DFT results

Compound & Symmetry & System & Method & Remark & Result & observed \\
\hline
Si$_{2}$GeSn & Pmm2 & neutral Sn-site vacancy (VSn), 32-atom supercell at +2% (001) epitaxial strain ({001} in tetragonal indexing), pure-element chemical potentials & PET-OMAD-S (machine-learned potential) & - & formation energy 2.4 eV & - \\
Li & Im$\bar{3}$m & substitutional Ag (AgLi), substitution level 1/54 & r2SCAN & doubtful & lattice constant a 3.426 Å; mean distance from the doped site to its 8 nearest neighbours 2.822 Å & - \\
Mg$_{2}$SnS$_{3}$ (10$\bar{1}$0) surface & P$\bar{3}$m1 & 16.4-Å-thick slab & PBEsol & - & electron affinity 3.2 eV & - \\
1T-TiTe2 & P-3m1 & sheet, 2 layers & PBE+D3(BJ) & - & work function 4.8 eV & TiTe2 (1T-CdI2 type, P-3m1): work function = 5.5 eV ((001) face, very-low-energy electron diffraction) \\
Ni2GeSi & Pmc21 & (010) surface, 5.6 Å film & PBEsol & - & surface energy 2.2 J/m2 & - \\
4H-ZnS (10$\bar{1}$0) surface & - & 16.7-Å-thick slab & PBEsol+D3 & - & ionization potential 5.9 eV & ZnS (phase not stated): ionisation energy = 7.6 eV \\
Mn$_{2}$InB$_{2}$ (1 0 0) surface & Cmmm & 8.6-Å-thick slab & PBEsol & doubtful & surface energy 2.7 J/m2 & - \\
NaLiCl$_{2}$ (11$\bar{2}$0) surface & R$\bar{3}$m & 9.4-Å-thick slab & PET-OMAD-S (machine-learned potential) & - & surface energy 0.3 J/m2 & - \\
rhombohedral BiAlO$_{3}$ (11$\bar{2}$0) surface & - & 5.4-Å-thick slab & r2SCAN & - & electron affinity 2.3 eV & - \\
chalcopyrite CdGeAs$_{2}$ (1 1 0) surface & - & 16.8-Å-thick slab & PBEsol & - & ionization potential 4.9 eV & - \\
La3Sc & P63/mmc & - & PET-OMat-S (machine-learned potential) & - & shear modulus (Hill average) 11.41 GPa; Young's modulus (Hill average) 29.95 GPa; elastic constant C11 41.10 GPa; elastic constant C12 15.51 GPa; elastic constant C13 19.48 GPa; elastic constant C33 51.34 GPa & - \\
Zn$_{3}$CdO$_{4}$ & Pm$\bar{3}$m & - & PBE & - & elastic Debye temperature 415.1 K & - \\
InGaAs2 & Cm & (010) surface, 6.2 Å film & PBE & doubtful: it includes the strain energy of another functional's geometry & surface energy 0.5 J/m2 & - \\
SnF2 & P41212 & (001) surface, 6.3 Å film & HSE06@PBE & - & ionization potential 6.3 eV & - \\
GeSiO4 & P21 & (100) surface, 4.4 Å film & PBE & - & electron affinity 4.2 eV & - \\
Mg$_{2}$Sn & - & (111) surface slab, roughly 12 Å in thickness, outermost Mg sites occupied by Hg & PBE & - & work function 4.1 eV & - \\